| Crystal | Space group | Case | experimental value | Theory | Remark | Result |
|---|---|---|---|---|---|---|
| the gas-phase reaction SiH2(CH3)2 → SiH2CH3 + CH3 | - | - | - | a collision-limit estimate on CCSD(T)//PBE0-D3(BJ) with Lindemann falloff | not checked against measurements | log10 of the upper-bound rate coefficient in s⁻¹ (300 °C, 100 Pa N₂ buffer gas) -15.3 |
| copper(I) oxide | #224 | - | volume = 12.96 Å³/atom (diffraction) | rev-vdW-DF2 | - | volume per atom 13.0 Å3/atom |
| the fourth transition state in the aqueous cleavage of the Si-N bond of Si(NH2)(OH)2-NHSiH3 (a cluster model of silicon nitride) by water (helped by H3PO4) | - | 3 further explicit waters, etchant at 1 mol/L, associative path; at this point: Si-N breaks | - | ωB97M-V/SMD//B3LYP-D4 | - | Si–N(leaving group) Wiberg bond index 0.14; IAO net charge q(Si) of the central atom 1.90 e; intrinsic atomic orbital (IAO) charge of the departing nitrogen -1.00 e |
| hydrogenated amorphous silicon carbon nitride (SiCN:H) with 39 at.% H (model composition Si₃₆N₂₂C₂₈H₅₄) | - | one N2 molecule, most stable site in a single supercell, center 2.17 Å from the nearest unperturbed host atom, shortest guest–host distance d(N–H) = 2.57 Å | - | rev-vdW-DF2 on r2SCAN+rVV10 geometries | not checked against measurements; the glass is a bond-switching model | E(host + dissolved gas) − E(host) − E(free gas) -0.12 eV |
| the reaction Ta((CH3)3CN)(N(CH3)2)2* → Ta(N(CH3)2)2* + (CH3)3CN* on N-terminated ε-TaN(10-11) | - | - | - | rev-vdW-DF2 | this method puts whole depositions too far uphill | ΔE_rxn (species adsorbed separately) 0.00 eV |
| phosphosilicate glass (P/Si molar ratio 0.125, simulated as Si₃₂P₄O₇₄) | - | one H2O molecule, most stable site in a single supercell, center 1.96 Å from the nearest unperturbed host atom, shortest guest–host distance d(H–O) = 1.63 Å | - | PBE0-D3(BJ) on r2SCAN+rVV10 geometries | not checked against measurements; the glass is a bond-switching model | E(host + dissolved gas) − E(host) − E(free gas) -0.56 eV |
| interstitial H near the interface of pseudomorphic Si on Si0.75Ge0.25(001) | - | bonded to 2 Si (charge +1) or 1 Si (charge -1), 1.3 Å into Si from interface 1 | - | HISS | one site in one model; the same calculation in HSE06 missed its lab check | U_eff (q = 0) -0.20 eV |
| gas-phase conversion of In(CH₃)₃ to In(NH₂NH)(CH₃)₂ via protonolysis by N₂H₄ with release of CH₄ | - | - | - | CCSD(T)//ωB97X-D3(BJ) | - | reaction enthalpy ΔH_r (298 K) -48.3 kJ mol⁻¹ |
| ferroelectric lithium tantalate | - | In-on-Li substitution | - | r2SCAN with HSE06 band edges + a polaron self-interaction correction | a charge may not be stable | 0–0 transition energy for hole capture starting from charge state +1 4.98 eV; relaxation energy for hole capture in charge state +1 0.65 eV; mean energy of the phonons coupled to hole capture by a centre of charge +1 89 meV; lower bound on the Huang–Rhys factor S for hole capture in charge state +1 7.4; classical energy barrier for hole capture by multiphonon emission at charge +1 7.20 eV; luminescence band width at 300 K for capture of a hole by the defect with charge +1 0.58 eV |
| AlN(0001) with 0.75 ML NH₂ + 0.25 ML NH₃ on the surface Al atoms | - | reaction N-H* + Ru(chd)(CO)3 → N-Ru(CO)3(chd·H)* (with further changes of bonds; Ru(chd)(CO)3 = tricarbonyl(1,3-cyclohexadiene)ruthenium), 1.00 nm² surface unit cell | - | rev-vdW-DF2//r2SCAN+rVV10 | not checked against measurements; includes a surface proton's move; other bonds change too; the polar slab has an unscreened field | adsorbed-product state energy with respect to the isolated reactants 1.50 eV |
| gas-phase dissociation Mo(NtBu)2H⁺ → Mo(NtBu)2⁺ + H | - | - | - | ωB97M-V//ωB97X-D3(BJ) | not checked against measurements | ΔE of dissociation at 0 K 2.75 eV |
| gaseous Rh(MeCp)(C2H4) | - | name: (ethylene)(methylcyclopentadienyl)rhodium | - | ωB97X-D3(BJ) | - | Hirshfeld charge of the rhodium atom 0.30 e; total Hirshfeld charge of the CH₃C₅H₄ fragment -0.08 e; Hirshfeld group charge of the ethene (C2H4) moiety -0.22 e |
| single-layer GeS with the SnS-type structure | - | at -2% strain along the zigzag axis with the other axis held, in a form with no polar shift, on the polar form's lattice | - | LDA | not checked against measurements | energy measured from that of the polar phase 82.97 meV per 4-atom cell |
| h-BN | P63/mmc | vanadium (V, which isn't a vacancy) on B's site, with the pure elements as reservoirs | - | rev-vdW-DF2 with HSE06 band edges | not converged with the cell's size; not checked against measurements | formation energy (E_F = E_g/2) 4.41 eV; thermodynamically stable charge state at E_F = E_VBM + E_g/2 0.00 e |
| Mg-Zr co-doped wurtzite AlN with 16.7% Mg and 16.7% Zr on the cation sites | - | (0001) film, biaxial strain ε = 0%, one quasi-random cation arrangement in an Al₃₂Mg₈Zr₈N₄₈ cell | - | r2SCAN+rVV10 | not checked against measurements | lattice constant a 3.243 Å; unit-cell edge c 5.039 Å |
| OH⁻-induced splitting of Ge(OH)₃-SnH₃ (GeSn model cluster) at its Ge–Sn bond under aqueous conditions | - | associative pathway, 3 additional explicit waters, etchant concentration 1 mol/L | - | LC-ωPBE-D3(BJ)/SMD//B3LYP-D4 | this method missed its lab check; the change with temperature is unreliable | base-10 logarithm of the per-bond Eyring rate in s⁻¹ at 80 °C and an etchant concentration of 1 mol L⁻¹ -1.1 |